Simulation summary

ZrSiO4 (zirconium orthosilicate) [R-3m, no. 166], at 6 GPa
functional: WC
calculated band gap: 3.96 eV
experimental value: ZrSiO4 (I41/amd) at ambient pressure: band gap 7.1 eV (estimate from synchrotron-excited luminescence spectra)

ReMoO6 [P4/mbm]
functional: HSEsol
calculated band gap: 0.00 eV